Simulation summary

formula & symmetry & system & method & remark & result & experiment \\
\hline
Na2BaSiSe4 & I-42m & (100) surface, 3.7 Å film & HSE06 & - & computed band gap 2.68 eV & - \\
NbSiC$_{2}$ & Pmn2$_{1}$ & neutral vacancy on the C sublattice (next to 3 Nb and 1 Si), 32-atom supercell & optB88-vdW & - & density of states within about 0.4 eV of the Fermi level 0.447 states/eV per atom & - \\
Ga2Al3N5 & Imm2 & - & DD-RSH-CAM & - & computed band gap 5.13 eV & Ga2Al3N5 (alloy, P63mc): band gap = 5.0 eV (film, 10 K, band-edge photoluminescence peak) \\
ZnHf$_{2}$O$_{5}$ & Cmcm & - & MACE-MPA-0 (machine-learned potential) & - & formation energy -3.13 eV/atom & - \\
Pb$_{5}$S$_{2}$Se$_{2}$Te & Cm & neutral Li interstitial defect, 30-atom supercell & HSE06 & - & computed widest gap near the Fermi level 0.879 eV; computed gap between filled and empty levels 0.000 eV & - \\
LaVOSe$_{2}$ & C2/m & - & r2SCAN & - & magnetic moment 0.40 μB/atom & - \\
ScAlGe(010) & Cmcm & 19.6 Å slab & r2SCAN & - & work function 2.89 eV & - \\
KGeH$_{3}$ & P2$_{1}$/m & substitutional In impurity at the Ge site, 1 in every 6 substituted & PBEsol & - & net spin moment of the cell 1 μB; largest spin moment on one atom 0.038 μB & - \\
Ti$_{2}$CoNi$_{2}$Si$_{4}$ & P3m1 & - & HSE06 & - & computed band gap 0.00 eV & - \\
MgHfZn(100) & P4/nmm & 6.4 Å slab & rev-vdW-DF2 & doubtful: it includes the strain energy of another functional's geometry & surface energy 1.48 J/m2 & - \\
Co$_{2}$MoSi$_{3}$(11$\bar{2}$0) & R3m & 3.8 Å slab & PBEsol & - & work function 4.78 eV & - \\
Sn$_{2}$PtS$_{6}$ & C2/m & isolated sheet, 2 layers thick & GAM & - & ionization potential 6.43 eV & - \\
Pt$_{7}$PdGe$_{3}$Si$_{5}$ & Pm & neutral vacancy on the Pt sublattice (next to 1 Ge, 4 Pt and 5 Si), 32-atom supercell & HSE06 & - & density of states within about 0.4 eV of the Fermi level 0.212 states/eV per atom & - \\
ZrTi$_{2}$Ru$_{3}$ & P4/mmm & - & GAM & doubtful: it includes the strain energy of another functional's geometry & formation energy -0.63 eV/atom & - \\
CuAgK2Te2 & P-6m2, no. 187 & barium incorporated on the potassium sublattice (Ba_{K}), substitution level 1/8 & HSE06 & - & computed widest gap near the Fermi level 1.222 eV; computed gap between filled and empty levels 0.000 eV & - \\
CuCo$_{2}$Te$_{4}$ & I4$_{1}$/amd & neutral Cu self-interstitial, 28 atoms per supercell, pure elements as reference & PET-OMat-S (machine-learned potential) & - & formation energy 0.89 eV & - \\